DFT results

compound & symmetry & expt. & theory & result \\
\hline
S3 Sb1 Tl3 & R3m, no. 160 & band gap = 1.78 eV (optical spectroscopy) & an optimally tuned hybrid with spin-orbit coupling & theoretical E_g 1.65 eV \\
F7 Mn3 & Cc, no. 9 & - & r2SCAN+U & ρ_calc 3.33 g cm⁻³; decomposition energy (negative if stable) 50 meV/atom \\
MnPa2O6 & C2/c & - & DFT-r2SCAN & heat of formation -3.46 eV per atom \\
CsInO2 & C2/c & - & DFT-r2SCAN & theoretical E_g 2.42 eV \\
F6 Lu1 Rb3 & Fm-3m, no. 225 & - & DFT-r2SCAN & ρ_calc 4.25 g cm⁻³; energy of cohesion 4.68 eV per atom \\
Li4 N2 Sr1 & I4_1/amd, no. 141 & - & DFT-r2SCAN & −ΔE_rxn for O2 uptake 10.01 eV per molecule; O2 uptake by weight in the first reaction step 22.3 % \\
Ba1 Mg15 Se16 & I-43m, no. 217 & - & DFT-r2SCAN & theoretical E_g 3.02 eV \\
I3 Rb1 Tl2 & Fmmm, no. 69 & - & DFT-PBE & heat of formation -0.91 eV per atom \\